Computed values

At the LDA (VWN) level, CsKNaAu3Bi2 (space group R3m) shows a mean electron mass of 0.14 electron masses.

Measurements on unstrained Ga2Se2Te (I41md) find a volume of 28.26 Å³/atom (diffraction). According to DFT (r2SCAN), tetragonal Ga₂Se₂Te (space group I4₁md, no. 109) (+1.5% (100) biaxial strain) has a volume of 29.9 Å³ per atom.

According to PET-MAD-S 1.6 (machine-learned potential), chalcopyrite AgTlSe₂ has an elastic constant C44 of 17.56 GPa, a Poisson's ratio (Hill average) of 0.390, a longitudinal speed of sound in a polycrystal of 3.031 km/s, a transverse speed of sound in a polycrystal of 1.289 km/s and an elastic Debye temperature of 141.1 K.

At the DFT (r2SCAN) level, HfNi2Si2 (space group I4/mmm) (-1% uniaxial strain along [001]) shows a resistivity from phonons at 300 K (in the basal plane) of 15.50 μΩ cm, a resistivity from phonons at 300 K (along c) of 8.501 μΩ cm, an electron-phonon coupling constant λ of 0.312 and an electrons' mean free path at 300 K of 8.661 nm.

According to HISS, trigonal CoNiCuSn₂ (space group P3m1, no. 156) (+2% biaxial (112̄0) strain at constant perpendicular cell length) has a calculated band gap of 0.00 eV.

According to optB88-vdW, monoclinic Au₂Cu₂In (space group C2/m, no. 12) has a density of states within about 0.2 eV of the Fermi level of 0.292 states/eV per atom.

At the OFR2 level, CdRu2Al3 (space group P4/mmm) shows an energy of formation of -0.45 eV per atom.

At the SevenNet-l3i5 (machine-learned potential) level, rhombohedral BaMg₂As₂O₈ (space group R3̄, no. 148) (under 3 GPa pressure) shows a volume of 12.9 Å³ per atom.

According to DFT (PBEsol), Ni2AgGe (space group P4/mmm) has a bulk modulus of 173 GPa.

According to GAM, orthorhombic SrPtO₃ (space group Cmcm, no. 63) (remark: doubtful) has a hole mass (harmonic mean over directions) of 2.194 m_e.

At the hybrid DFT (HSE06) level, orthorhombic ordered BaGe₁.₅Sn₀.₅ (space group Pmm2, no. 25) (remark: doubtful: it includes the strain energy of another functional's geometry) shows an energy of formation of -0.47 eV per atom.

At the DFT (r2SCAN) level, monoclinic Pb₆SSe₅ (space group C2/m, no. 12) (-0.5% (100) biaxial strain) shows a volume of 28.9 Å³ per atom.

According to GW (G₀W₀@r2SCAN), β-krypton difluoride (space group P4₂/mnm, no. 136) has a calculated smallest direct gap of 7.493 eV.

At the HSE03 level, orthorhombic W₃Mn (space group Cmmm, no. 65) shows a density of states within about 0.2 eV of the Fermi level of 0.460 states/eV per atom, a spin polarisation near the Fermi level of 27.23 % and a largest spin moment on one atom of 3.960 μB.

According to RPA@r2SCAN, monoclinic BiSbO₄ (bismuth antimonate) (space group Cm, no. 8) has an energy of formation of -1.37 eV per atom.

At the hybrid DFT (HSE06) level, Sn3Si7 (space group R3m) (remark: doubtful) shows a calculated smallest direct gap of 0.402 eV.

According to DFT (PBEsol), NiBi2 (space group C2/m) (at 1.5 GPa) has a volume of 22.5 Å³ per atom.

According to AM05, W5AlN6 (space group P3m1) has a density of states within about 0.4 eV of the Fermi level of 0.558 states/eV per atom.

According to DFT (PBEsol), rhombohedral CsYSe₂ (space group R3̄m, no. 166) has a calculated band gap of 1.65 eV.

At the DFT (PBEsol) level, tetragonal Ti₂NiPtGe₂ (space group P4̄m2, no. 115) shows a transverse speed of sound in a polycrystal of 2.965 km/s and an elastic Debye temperature of 391.6 K.

At the DFT (LDA) level, Ta4CuAu2 (space group Cmmm) shows a calculated band gap of 0.00 eV.

According to PET-OMAD-S+D3(BJ) (machine-learned potential), cubic Ir₂SnPb₃ (space group Pn3̄m, no. 224) (remark: without LO-TO splitting) has a top optical phonon of 151 cm⁻¹.

At the HSE06+D3 level, rhombohedral V₂W₂O₁₁ (space group R3̄m, no. 166) (keeping the Ta₂W₂O₁₁ lattice) shows a mean distance to the nearest neighbour of 1.790 Å and a mean distance from the V site to its 6 nearest neighbours of 1.890 Å.

According to DFT (r2SCAN), Ga2GeS (space group R-3m) has an energy of formation of -0.09 eV per atom.